DFT results

Crystal, Symmetry, System, expt., Theory, Remark, Result
strontium palladium phosphide SrPdP, "I41md, tetragonal", "(100) surface, 10.5-Å-thick slab", -, LDA, -, "near-Fermi-level density of states (DOS, window half-width ≈ 0.2 eV) 0.513 states/eV per atom"
Sc8C3Se3O, "R-3m, rhombohedral", "N substituting for C, 1 in every 6 substituted", -, r²SCAN+SOC, -, "near-Fermi-level density of states (DOS, window half-width ≈ 0.4 eV) 0.373 states/eV per atom"
cadmium gallium oxide CdGa2O4, "P-42m, tetragonal", "neutral O vacancy, 28 atoms/cell", "undoped CdGa2O4 (Fd-3m): band gap 3.5 eV (powder, diffuse reflectance)", HSE06, -, calculated largest energy gap near the Fermi level 2.956 eV; calculated energy of the lowest unoccupied state relative to the highest occupied state 2.956 eV
CaAg2Se2, P-3m1, -, -, HSE06, -, calculated largest energy gap near the Fermi level 1.519 eV; calculated energy of the lowest unoccupied state relative to the highest occupied state 1.519 eV
strontium lanthanum germanide SrLaGe4, "I-4m2, tetragonal", -, -, r²SCAN+SOC, -, "near-Fermi-level density of states (DOS, window half-width ≈ 0.4 eV) 0.319 states/eV per atom"
Mg-Pd-Sn compound MgPd4Sn2, "R-3m, rhombohedral", "(0001) surface, 21.7-Å-thick slab", -, PBEsol, -, electron work function 4.40 eV
Pd-Au-Zn compound Pd2Au2Zn, "Fmmm, orthorhombic", -, -, HSEsol, -, average volume per atom 15.1 Å³ per atom
CaRuPb2O6, P21/c, "neutral Pb vacancy, 40-atom cell", -, PBEsol, -, average nearest-neighbor outward relaxation at the defect site 0.181 Å; maximum host-atom displacement Δr_max 0.272 Å
zirconium rhodium arsenide ZrRhAs, "F-43m, cubic", "(110) surface, 10.7-Å-thick slab", -, HLE17, -, ionisation energy 4.44 eV
Ni-Zn compound Ni3Zn4, "P63/m, hexagonal", "In substituting for Zn (next to 9 Ni and 3 Zn), 1 in every 16 substituted", -, r²SCAN+SOC, doubtful: it includes the strain energy of another functional's geometry, substitutional energy 0.31 eV
Al2CO, "I-42d, tetragonal", -, -, rVV10, doubtful: it includes the strain energy of another functional's geometry, formation energy per atom -1.40 eV/atom
Mg6Se2STe3, "P31m, trigonal", -, -, r2SCAN, -, Debye temperature Θ_D from the average sound velocity 233.4 K
IrAgAuZn6, Cm, -, -, SOGGA, -, "near-Fermi-level density of states (DOS, window half-width ≈ 0.4 eV) 0.263 states/eV per atom"
In4P3Sb, "R3m, rhombohedral", "(11-20) surface, 4.3-Å-thick slab", -, LDA, -, conduction band minimum below the vacuum level 3.82 eV
Fr2AsP2, "Fmmm, orthorhombic", "neutral P vacancy, relative to the pure elements, supercell of 30 atoms", -, vdW-DF2, doubtful: it includes the strain energy of another functional's geometry, formation energy 1.25 eV
Y2ZnMnO6, C2/m, "neutral O interstitial, 40-atom cell", -, LDA, -, calculated energy of the lowest unoccupied state relative to the highest occupied state 0.291 eV
vanadium sulfide VS, "Pnma, orthorhombic", "(010) surface, 6.3-Å-thick slab", -, HISS, -, calculated band gap 0.00 eV
Sr4RhAg2, C2/m, -, -, HSE12, -, "near-Fermi-level density of states (DOS, window half-width ≈ 0.2 eV) 0.480 states/eV per atom"
ZrZnGa2, P4/mmm, "neutral Zn vacancy, 32-atom cell, from the pure elements", -, vdW-DF2, doubtful: it includes the strain energy of another functional's geometry, formation energy -0.25 eV
Ni, -, "substitutional Nb, 1 in every 27 substituted", -, PBEsol, -, substitutional energy -0.92 eV
InGaSbAlAs4, "I-4, tetragonal", -, -, HSE06, -, calculated band gap 0.00 eV
tantalum vanadium oxide Ta2VO6, "P42/mnm, tetragonal", "(100) surface, 7.1-Å-thick slab", -, HSE06, not the ground state, maximum site-projected spin moment 2.594 μB
wolframite NiWO4, -, "Pt substituting for Ni, 1 in every 4 substituted", -, r2SCAN, doubtful: it includes the strain energy of another functional's geometry, substitutional energy 3.79 eV
Ga8P3As5, "Cm, monoclinic", "neutral P-on-As antisite defect (site 2 of 5), 32 atoms/cell", -, r2SCAN, -, calculated largest energy gap near the Fermi level 1.451 eV; calculated energy of the lowest unoccupied state relative to the highest occupied state 1.451 eV